Task: estimate the r2SCAN+rVV10 result for F1 I3 N2 O2 Y2 Zr2 (#164).
Answer: bulk modulus 53 GPa

Task: estimate the r2SCAN+U result for Sr2FeO3F (P4/nmm).
Answer: bulk modulus 109 GPa

Task: estimate the r2SCAN+U result for WO2 (Pbcn).
Answer: bulk modulus 254 GPa

Task: estimate the DFT (r2SCAN) result for cristobalite-type BPO4 (#82).
Answer: bulk modulus 64 GPa
Experiment gives it a bulk modulus of 56 GPa (powder, high-pressure X-ray diffraction).

Task: estimate the DFT (r2SCAN) result for Cu8 In6 O16 Rh1 Sn1 (#1).
Answer: bulk modulus 133 GPa

Q: What does DFT (r2SCAN) give for Ta3Te (C2/m)?
A: The bulk modulus is 41 GPa.

Q: What does DFT (PBEsol) give for B16 O3 Ti1 Y10 (#164)?
A: The bulk modulus is 177 GPa.

Task: estimate the DFT (r2SCAN) result for MgMn4AlB4 (Pmmm).
Answer: bulk modulus 115 GPa

Task: estimate the DFT (r2SCAN) result for B2 ScAu.
Answer: bulk modulus 117 GPa

Q: What does DFT (r2SCAN) give for Be4 Li1 N3 (#156)?
A: The bulk modulus is 165 GPa.

Task: estimate the DFT (r2SCAN) result for K3BaY3Te7 (P3m1).
Answer: bulk modulus 29 GPa

Task: estimate the r2SCAN+U+rVV10 result for Fe4 In5 Mn1 O15 (#63).
Answer: bulk modulus 191 GPa

Task: estimate the r2SCAN+rVV10 result for Li1 S4 Y1 Zn2 (#164).
Answer: bulk modulus 61 GPa

Task: estimate the r2SCAN+rVV10 result for Pb5Ti6SnO18 (Pmm2).
Answer: bulk modulus 82 GPa

Task: estimate the DFT (r2SCAN) result for ThMn2Ge2 (I4/mmm).
Answer: bulk modulus 98 GPa

Task: estimate the r2SCAN+rVV10 result for alpha-SnO (#129).
Answer: bulk modulus 47 GPa
Measurements on it find a bulk modulus of 35 GPa (powder, energy-dispersive X-ray diffraction under pressure).